Simulation summary

tetragonal LaMnAu<sub>2</sub> (space group P4/mmm, No. 123), +2% biaxial strain in the (001) plane, other dimensions held
functional: revPBE
calculated band gap: 0.00 eV

orthorhombic Sn<sub>2</sub>CuO<sub>3</sub> (space group Cmm2, No. 35)
functional: r²SCAN+rVV10
calculated band gap: 0.00 eV

fcc Al, +2% uniaxial strain along [111]
functional: revPBE
calculated band gap: 0.00 eV
experiment: unstrained Al (Fm-3m): band gap 0 eV (a metal, no gap)

tetragonal HfZr<sub>2</sub>SiO<sub>8</sub> (space group P-42m, No. 111), at 7.5 GPa
functional: HSE06@PBE
calculated band gap: 6.02 eV

tetragonal BaPbSn<sub>2</sub>O<sub>6</sub> (space group P4/mmm, No. 123)
functional: HSE06@PBE
calculated band gap: 2.36 eV

MgSn2GeO4 (space group Cm)
functional: GW (G0W0@PBE)
calculated band gap: 2.49 eV

rutile HfO<sub>2</sub>, +1% uniaxial strain along [110]
functional: GW (G0W0@LDA)
calculated band gap: 5.84 eV
experiment: unstrained HfO2 (monoclinic, P21/c): band gap 6.0 eV (approximate)

trigonal H<sub>2</sub>CdO<sub>2</sub> (space group P-3m1, No. 164)
functional: DFT (LDA)
calculated band gap: 1.47 eV
experiment: H2CdO2 (P-3m1): band gap 4.45 eV (nanostructure, 40 nm, optical absorption)

rhombohedral Zn<sub>5</sub>STe<sub>4</sub> (space group R3m, No. 160)
functional: PBEsol0
calculated band gap: 2.07 eV

LiPbTiH6 (space group F-43m)
functional: DFT-PBE
calculated band gap: 0.00 eV

Mg2Cd2Se3Te (space group Cm)
functional: PBEsol+D3(BJ)
calculated band gap: 0.92 eV

tetragonal MgSnO<sub>2</sub> (space group P4mm, No. 99), at 6 GPa
functional: PBE+D3(BJ)
calculated band gap: 1.48 eV

monoclinic CrCoSn<sub>2</sub> (space group P2/m, No. 10)
functional: DFT (r2SCAN)
calculated band gap: 0.00 eV

triclinic Ag<sub>2</sub>PbP<sub>2</sub>O<sub>7</sub> (space group P-1, No. 2), -3% uniaxial strain along [100]
functional: HSE06@PBE
calculated band gap: 3.71 eV

LaRu2BiO6 (space group R32)
functional: hybrid DFT (HSE06)
calculated band gap: 0.00 eV

GaAl5N3P3 (space group Cm), +1% biaxial strain in the (001) plane, other dimensions held
functional: PBE0@PBE
calculated band gap: 1.73 eV

trigonal Mo<sub>2</sub>S<sub>3</sub>Se (space group P3m1, No. 156), at 1.5 GPa
functional: HSE06@PBE
calculated band gap: 1.20 eV
experiment: Mo2S3Se (alloy, P63/mmc): optical gap 1.79 eV (1 layer, photoluminescence)

rhombohedral CrTaC<sub>2</sub> (space group R-3m, No. 166), no spin
functional: DFT-PBE
calculated band gap: 0.00 eV

cubic WO<sub>3</sub>, -1.5% uniaxial strain along [111]
functional: GW (G0W0@PBE)
calculated band gap: 0.88 eV
experiment: unstrained WO3 (P21/c): band gap 2.8 eV (approximate)

rhombohedral CaAl<sub>2</sub>HfO<sub>6</sub> (space group R32, No. 155), at 5 GPa
functional: DFT (LDA)
calculated band gap: 3.97 eV

cinnabar-type HgTe, +2.25% biaxial strain in the (0001) plane, other dimensions held
functional: hybrid DFT (HSE06)
calculated band gap: 0.73 eV
experiment: unstrained HgTe (phase not stated): band gap 0.0 eV (zero-gap material)

rhombohedral BiSbSTe<sub>2</sub> (space group R3m, No. 160)
functional: hybrid DFT (HSE06)
calculated band gap: 0.38 eV

cubic NaAgO (space group F-43m, No. 216)
functional: hybrid DFT (HSE06)
calculated band gap: 0.19 eV

orthorhombic K<sub>2</sub>TaNbO<sub>6</sub> (space group Amm2, No. 38), -0.75% biaxial strain in the (001) plane
functional: hybrid DFT (HSE06)
calculated band gap: 3.18 eV
experiment: unstrained KTa0.5Nb0.5O3 (alloy): band gap 3.6 eV